Computed values

## RbK3Na2P2 in P3m1
DFT-PBEsol results
CBM effective mass: 0.13 m₀

## BeZnGeSiAs4 in I-4
WC results
CBM effective mass: 0.31 m₀

## MgCd4Se5 in I-4m2
DFT (LDA) results
CBM effective mass: 0.07 m₀

## HfTa2CN2 in I4mm
MACE-MPA-0 (machine-learned potential) results
mean atomic volume: 11.3 A^3/atom

## β-PbO2 in P42/mnm
DFT-r2SCAN results
mean atomic volume: 14.1 A^3/atom
experimental value: volume 13.87 Å³/atom (diffraction)

## In4P2AsSb in P3m1, under biaxial strain of -1% in the (0001) plane
vdW-DF2 results
remark: without LO-TO splitting
highest phonon wavenumber at q = 0 (without LO–TO splitting): 272 cm⁻¹

## CsKLi2Se2 in P4mm
DFT-PBEsol results
lattice constant a: 4.527 Å
c lattice constant: 7.785 Å
ρ_calc: 3.579 g/cm3
average nearest-neighbor distance: 2.883 Å

## Be2SSe in P-4m2
DFT-PBEsol results
mean atomic volume: 15.5 A^3/atom

## MgCu4P2 in P42/mnm, under biaxial strain of -1.6% in the (001) plane
DFT-r2SCAN results
lattice constant a: 7.004 Å
c lattice constant: 3.803 Å
ρ_calc: 6.061 g/cm3
average nearest-neighbor distance: 2.327 Å
smallest first-neighbour distance of magnesium: 2.676 Å
longest center-to-vertex distance in the Mg coordination polyhedron: 3.184 Å

## AlBN2 in P3m1, under biaxial strain of -0.5% in the (0001) plane
HSEsol results
calculated minimum direct band gap: 6.614 eV

## B4Se4Cl3F in Amm2
DFT (LDA) results
formation energy from the elements: -0.67 eV per atom

## HfGe2TiO8 in Cmmm
DFT (LDA) results
formation energy from the elements: -2.81 eV per atom

## TaNiSi in F-43m, under biaxial strain of -2% in the (001) plane
TM results
calculated band gap Eg: 0.00 eV

## Cr2FeCoAl8 in I4/mmm
WC results
remark: not the ground state
total magnetic moment per atom: 0.37 μ_B/atom

## ZnHfN2 in I41/amd
DFT-HSE06 results
mean atomic volume: 11.3 A^3/atom

## HfNbCSi in Pmn21
DFT-PBEsol results
min. optical phonon freq. at Γ (imag. as negative): 96.07 cm⁻¹
electron-phonon coupling constant λ: 0.775
electron mean free path at 300 K: 2.222 nm

## Hf2TaAlC4 in Pmmm
DFT-PBEsol results
formation energy from the elements: -0.53 eV per atom

## AgCuIn2 in I4/mmm
HISS results
D(E) averaged from about 0.2 eV below to about 0.2 eV above EF: 0.259 states/eV per atom
mean carrier speed at the Fermi energy: 13.19 10⁵ m/s

## Cd2SiO4 in I4/mmm
MACE-MPA-0 (machine-learned potential) results
formation energy from the elements: -1.71 eV per atom

## YCuP in P-62m
PET-OMat-S (machine-learned potential) results
min. optical phonon freq. at Γ (imag. as negative): 57.12 cm⁻¹

## Y2AlInI8 in P-1
DFT (LDA) results
remark: doubtful: the gap is so narrow that the bands may be inverted
hole effective mass (harmonic mean over directions): 0.338 m₀

## CdHgZn2S4 in P-42m, shear strain of +3.6% between the [110] and [001] directions
DFT-PBEsol results
remark: without LO-TO splitting
highest phonon wavenumber at q = 0 (without LO–TO splitting): 303 cm⁻¹

## LaPtSb in Cmcm
optB86b-vdW results
D(E) averaged from about 0.4 eV below to about 0.4 eV above EF: 0.449 states/eV per atom

## Sc3GaAlN5 in I4mm
PET-OMat-S (machine-learned potential) results
remark: without LO-TO splitting
highest phonon wavenumber at q = 0 (without LO–TO splitting): 744 cm⁻¹

## AgGaSn2 in P4/mmm
r²SCAN+rVV10+SOC results
formation energy from the elements: 0.16 eV per atom

## Cd3Hg3Se2TeS3 in Cm
DFT-r2SCAN results
mean bond length at the Te site for 4-fold coordination: 2.792 Å
mean bond length at the S site for 4-fold coordination: 2.582 Å

## In2Ga3N5 in I-4m2
GFN1-xTB (tight binding) results
bulk modulus K: 90 GPa

## K2Ba2BiSb in P-4m2, under biaxial strain of -2.25% in the (100) plane
DFT-PBEsol results
remark: doubtful
mean clamped-ion dielectric constant: 6.573
directionally averaged long-wavelength refractive index: 2.564

## LiSr2AgP2 in P-6m2
r²SCAN+D4 results
mean atomic volume: 22.6 A^3/atom

## Rb2NaGaI4 in P2/m, 1 GPa
DFT-r2SCAN results
min. optical phonon freq. at Γ (imag. as negative): 26.40 cm⁻¹
mean clamped-ion dielectric constant: 3.605
directionally averaged long-wavelength refractive index: 1.899

## CaAg2SiS4 in I-42m
DFT-r2SCAN results
hole effective mass (harmonic mean over directions): 0.675 m₀

## Ba2BiTaO6 in C2/m, -2% uniaxial strain along [001]
DFT-r2SCAN results
energy relative to the unstrained structure: 3.355 meV/atom
σ (uniaxial, tension positive): -3.377 GPa